* CaFeIrGe2 in I-4m2, No. 119: SevenNet-l3i5 (machine-learned potential) mean atomic volume 17.6 Å³ per atom
* Ni in Pm-3n, No. 223: r2SCAN-L mean atomic volume 10.9 Å³ per atom [experiment: Ni (Fm-3m): volume 10.94 Å³/atom (diffraction)]
* C7H7NO3S in P-1, No. 2, at 4 GPa: rVV10 mean atomic volume 8.4 Å³ per atom [experiment: C7H7NO3S (P-1) at ambient pressure: volume 10.10 Å³/atom (120 K, diffraction)]
* HAlSO5 in C2/c, No. 15: HSE06 mean atomic volume 9.7 Å³ per atom
* CsPO2 in P3121, No. 152: PBEsol mean atomic volume 22.2 Å³ per atom
* Ti3SnO8 in P2, No. 3, +0.75% uniaxial deformation along [100]: rigid-ion Morse (force field) mean atomic volume 10.8 Å³ per atom
* YPtSiGe in C2/m, No. 12: MACE-MPA-0 (machine-learned potential) mean atomic volume 19.3 Å³ per atom
* ScCo2Sn in Pm-3m: PBEsol mean atomic volume 14.6 Å³ per atom [experiment: ScCo2Sn (Fm-3m): volume 14.81 Å³/atom (diffraction)]
* half-Heusler ErNiBi: PET-OMat-S (machine-learned potential) mean atomic volume 22.3 Å³ per atom
* Hg5S3Se2 in Cm, +1.6% uniaxial strain along [010]: PBEsol mean atomic volume 26.9 Å³ per atom
* HfNb2In in P4/mmm, No. 123: SCAN mean atomic volume 19.4 Å³ per atom
* TiRuO3 in R3c, No. 161: vdW-DF2 mean atomic volume 11.2 Å³ per atom
* La2Bi in I4/mmm, No. 139: MACE-MPA-0 (machine-learned potential) mean atomic volume 34.4 Å³ per atom
* Ga4NP3 in P3m1, -1% uniaxial strain along [1-100]: PBEsol mean atomic volume 17.8 Å³ per atom
* AuAg6 in R-3m, No. 166, at 7.5 GPa: r2SCAN mean atomic volume 16.5 Å³ per atom
* YNiCu in Pmma, No. 51, under biaxial strain of +1% in the (100) plane: r2SCAN+rVV10 mean atomic volume 17.6 Å³ per atom